Within r²SCAN+rVV10, SnCa2GeCl8 in P-1 is found to have a theoretical density of 2.791 g cm⁻³, an average nearest-neighbor distance ⟨d_NN⟩ of 2.714 angstrom, a unit cell dimension a of 7.040 angstrom, a b lattice parameter of 7.062 angstrom, a unit-cell parameter c of 8.124 angstrom and a mean interatomic distance between tin and its 6 nearest neighbouring atoms of 2.837 angstrom. AuCaAs in Amm2 was studied in LDA, where its cell volume per atom equals 21.6 Å3/atom. Within PET-OMat-S (machine-learned potential), Ca4As2HI in R-3m is found to have a cell volume per atom of 26.9 Å3/atom. Experimentally, unstrained CdSiP2 (chalcopyrite, I-42d) has a smallest direct gap of 2.71 eV (90 K, thermoreflectance). Within r²SCAN0, CdSiP2 in I-42d (+2% biaxial strain in the (100) plane) is found to have a calculated lowest direct bandgap of 2.942 eV. CsRbCaCl4 in I4mm (+1.2% biaxial strain in the (001) plane) was studied in r2SCAN, where its out-of-plane strain normal to (001) equals -0.579 %. Within r²SCAN+rVV10, GeBi2Se4 in R-3m (at 0.5 GPa) is found to have a unit cell dimension a of 4.081 angstrom, a unit-cell parameter c of 38.85 angstrom, a theoretical density of 7.171 g cm⁻³, an average nearest-neighbor distance ⟨d_NN⟩ of 2.831 angstrom, a distance from selenium to the closest atom in its first coordination shell of 2.821 angstrom and a longest Se bond length in the first coordination shell of 3.072 angstrom. In the lab, unstrained MgTe (phase not stated) shows a zone-centre TO phonon of 235 cm⁻¹ (300 K, Raman spectroscopy). MgTe in F-43m (+2% uniaxial strain along [001]) was studied in PBEsol+D3(BJ)-ATM (remark: without LO-TO splitting), where its highest phonon wavenumber at q = 0 (without LO–TO splitting) equals 252 cm^-1. Within r²SCANh, Sr2SiF8 in C2/m (+3% uniaxial deformation along [001], cell otherwise fixed) is found to have a calculated energy band gap of 8.50 eV. Within r2SCAN, SnGe4 in R3m (under 6 GPa pressure) is found to have a cell volume per atom of 23.3 Å3/atom. Ga3In2PAs4 in R3m was studied in PBEsol (remark: without LO-TO splitting), where its highest phonon wavenumber at q = 0 (without LO–TO splitting) equals 351 cm^-1. SrKSb in P6_3/mmc was studied in PBEsol (remark: without LO-TO splitting), where its highest phonon wavenumber at q = 0 (without LO–TO splitting) equals 145 cm^-1. Experimentally, IrMo (Pmma) has a volume of 14.64 Å³/atom (diffraction). IrMo in P4/mmm was studied in HSEsol, where its cell volume per atom equals 14.3 Å3/atom. Within PBEsol, Al5PtTaTi in Pmm2 is found to have a K_0 of 140 GPa. Measurements on ZnTe (F-43m) at ambient pressure find a band gap of 2.2 eV (approximate). ZnTe in P63mc (at 2 GPa) was studied in evGW0@r²SCAN, where its calculated lowest direct bandgap equals 2.761 eV. L21 AlCo2Ta was studied in SevenNet-0 (machine-learned potential), where its cell volume per atom equals 13.2 Å3/atom. Sc2HgSeTe3 in P1 was studied in r2SCAN, where its cell volume per atom equals 35.5 Å3/atom. HfZrS2Te2 in Cm was studied in optB88-vdW, where its DOS within ~0.2 eV of E_F equals 0.114 states/eV per atom. ZnMnSr2O2Se2 in Cm was studied in r²SCAN+rVV10 (remark: doubtful: it includes the strain energy of another functional's geometry), where its ΔH_f equals -2.07 eV/atom. Within HSE06, CuInAlGa3O8 in R3m (remark: doubtful: it includes the strain energy of another functional's geometry) is found to have a ΔH_f of -1.93 eV/atom. BiSbAlS4I in Cm was studied in HSE06+D3(BJ) (remark: without LO-TO splitting), where its highest phonon wavenumber at q = 0 (without LO–TO splitting) equals 394 cm^-1. InCu3Au2 in P-62m was studied in PET-MAD-S 1.6 (machine-learned potential), where its c44 equals 42.17 GPa, its Poisson's ratio (Voigt–Reuss–Hill average) equals 0.384, its longitudinal wave velocity of the polycrystalline aggregate equals 3.554 km/s, its aggregate shear-wave velocity V_S equals 1.542 km/s and its Debye temperature from elastic wave velocities equals 208.6 K. Within BEEF-vdW, vanadium phosphide in I4_1md (in the unit cell of WP) is found to have a DOS within ~0.2 eV of E_F of 0.369 states/eV per atom and a mean Fermi velocity ⟨v_F⟩ of 2.063 10⁵ m/s. zinc silicate in I-42m (uniaxial strain ε = +1% along [001]) was studied in r2SCAN, where its elastic strain energy equals 0.156 meV atom⁻¹ and its uniaxial tensile stress (negative in compression) equals 0.468 GPa. Within TPSS, tantalum diantimonide in P4/nmm (in the unit cell of HfSb2) is found to have a DOS within ~0.2 eV of E_F of 0.550 states/eV per atom.